First-principles data

Within HSE06, Ca₂PtO₄ in Cmmm (at p = 6 GPa) is found to have an average volume per atom of 13.7 Å3/atom.

SrCd₂Cl₆ in C2/m was studied in HSE06, where its mass per unit volume equals 3.305 g/cm³, its mean nearest-neighbour (NN) spacing equals 2.619 Å, its unit-cell parameter a equals 13.57 Å, its b-axis length equals 5.074 Å, its c lattice constant equals 9.223 Å and its β angle of the conventional unit cell equals 123.8 °.

C7H6N4Se in P-1 was studied in HSE06+D3(BJ), where its theoretical bandgap equals 2.64 eV.

Within rMS-RPBEl, ZnIn₂S₂TeSe in P1 (remark: doubtful: it includes the strain energy of another functional's geometry) is found to have an E_f of -0.49 eV per atom.

Within PET-OMat-S (machine-learned potential), Sc₄BiSe₃ in Pmmm (+2.4% [010] uniaxial strain) is found to have a strain energy of 5.526 meV per atom and a uniaxial stress σ (positive in tension) of 3.164 GPa.

Within PBEsol, Cr₃Nb₇ in C2/m is found to have a density of electronic states g(E) within roughly 0.2 eV on either side of the Fermi level of 1.017 states/eV per atom.

Within vdW-DF3-opt1, MgZnSeTe in R3m is found to have a theoretical min. direct gap of 0.380 eV.

CuAgCdSiSe₂Te₂ in P1 (fixed CuAgCdGeSe₂Te₂ cell) was studied in HSE06, where its theoretical bandgap equals 1.14 eV.

Within r²SCAN+SOC, Mn₂Pd₃Ge in P3̄m1 (at p = 6 GPa) is found to have a total magnetic moment per atom of 1.48 μ_B/atom.

Within r2SCAN, TaNi₄Al₅ in P4/mmm is found to have an average volume per atom of 12.7 Å3/atom.

Within MACE-MPA-0 (machine-learned potential), SrMgAg₂Au₃ in C2 is found to have a G_Hill of 25.34 GPa, a Young's modulus (Voigt–Reuss–Hill average) of 67.76 GPa, a Poisson's ratio (Voigt–Reuss–Hill average) of 0.337, a longitudinal sound speed in the polycrystalline material of 3.152 km/s, a S-wave velocity of the polycrystalline material of 1.562 km/s and a Debye temperature ΘD from the average sound velocity of 189.2 K.

Within PBEsol, Co3CuAl2 in P3m1 (at 4.5 GPa) is found to have a density of electronic states g(E) within roughly 0.2 eV on either side of the Fermi level of 0.959 states/eV per atom, a spin polarization near the Fermi level of -46.89 % and a largest atomic spin magnetic moment of 1.314 μB.

Within HSE06, Fe₅Ni₄Si₃ in Imm2 is found to have an average volume per atom of 11.3 Å3/atom.

Experimentally, SeO2 (P42/mbc) has a volume of 14.58 Å³/atom (139 K, diffraction). selenious anhydride (SeO₂) in Pmc2₁ was studied in rev-vdW-DF2 (remark: doubtful: it relaxed to a cell whose proportions differ from the given one's by over 8%), where its average volume per atom equals 14.2 Å3/atom.

C₈H₅ClN₄ in P1̄ (at p = 3 GPa) was studied in rVV10, where its average volume per atom equals 9.4 Å3/atom.

When Xe (P63/mmc) is measured, a = 4.34 Å (film, 26 K). When Xe (fcc, Fm-3m) at ambient pressure is measured, the density is 3.77 g/cm³. Xe in P63/mmc (at 2 GPa) was studied in HSE06+D3, where its unit-cell parameter a equals 4.107 Å, its c lattice constant equals 6.708 Å, its mass per unit volume equals 4.449 g/cm³, its mean nearest-neighbour (NN) spacing equals 4.107 Å, its min. Xe–1NN distance equals 4.107 Å and its longest Xe bond length in the first coordination shell equals 4.108 Å.

Within HSE06, BaSr₂S₃ in C2/c is found to have an E − E(Immm ordering) of -0.369 meV per atom and a reciprocal of the direction-averaged inverse hole effective mass of 0.553 m_e.

Within v2-sregTM, Sn₅Se₆ in R3̄m (+2% biaxial strain parallel to (0001)) is found to have a density of electronic states g(E) within roughly 0.4 eV on either side of the Fermi level of 0.444 states/eV per atom.

Within PBEsol, Ti₅W₃CN₃ in Imm2 (at p = 2 GPa) is found to have a density of electronic states g(E) within roughly 0.4 eV on either side of the Fermi level of 0.602 states/eV per atom.

Within HSE12s+SOC, C₄H₄GaI₃N₂ in P1̄ (-0.8% biaxial strain parallel to (001)) is found to have a theoretical min. direct gap of 3.183 eV.

Within PBEsol, Ti₃Cr₅ in Cmmm is found to have an average volume per atom of 12.7 Å3/atom.

Within HSE06, Sr₂LiCuP₂ in Pmm2 is found to have an average volume per atom of 21.6 Å3/atom.

Experimentally, unstrained WP2 (Cmc21) has a band gap of 0 eV (a metal, no gap). Within HSE06, monoclinic tungsten diphosphide (shear strain of +2.25% between the [010] and [100] directions) is found to have a theoretical bandgap of 0.00 eV.

RbKLiAs in P2₁/m was studied in r2SCAN (remark: doubtful), where its reciprocal of the direction-averaged inverse hole effective mass equals 4.222 m_e.

MnCo3 in P-6m2 was studied in HSE12s, where its theoretical bandgap equals 0.00 eV.

Within PBEsol, Sn₄PbSe₅ in I4/m is found to have an average volume per atom of 26.8 Å3/atom.

Within PBEsol, NaBaAs in P6̄2m is found to have a mass per unit volume of 4.404 g/cm³, a mean nearest-neighbour (NN) spacing of 3.166 Å, a unit-cell parameter a of 8.044 Å, a c lattice constant of 4.749 Å and a Na-site bond length averaged over the 12 nearest neighbours of 3.449 Å.

InCu₂Sn₄ in R3̄m was studied in r2SCAN, where its mass per unit volume equals 7.397 g/cm³, its mean nearest-neighbour (NN) spacing equals 2.754 Å, its unit-cell parameter a equals 4.470 Å, its c lattice constant equals 27.90 Å and its In-site bond length averaged over the 8 nearest neighbours equals 3.032 Å.

Within rVV10, C₆F₆ in P2₁/c (remark: doubtful) is found to have a reciprocal of the direction-averaged inverse hole effective mass of 3.843 m_e.

Within rev-vdW-DF2, Sb4S3Se2Te in P3m1 (+0.75% uniaxial strain along [1-100]) is found to have an average volume per atom of 27.3 Å3/atom.

Zr₂OsSi₂ in C2/m was studied in vdW-DF3-opt1, where its density of electronic states g(E) within roughly 0.2 eV on either side of the Fermi level equals 0.450 states/eV per atom.

Measurements on unstrained KPrS2 (R-3m) find a = 4.192, c = 21.892 Å (302 K, diffraction). KPrS2 in R-3m (+1.6% biaxial strain in the (0001) plane) was studied in PBEsol, where its unit-cell parameter a equals 4.189 Å, its c lattice constant equals 21.47 Å, its mass per unit volume equals 3.727 g/cm³, its mean nearest-neighbour (NN) spacing equals 2.923 Å, its min. S–1NN distance equals 2.825 Å and its longest S bond length in the first coordination shell equals 2.825 Å.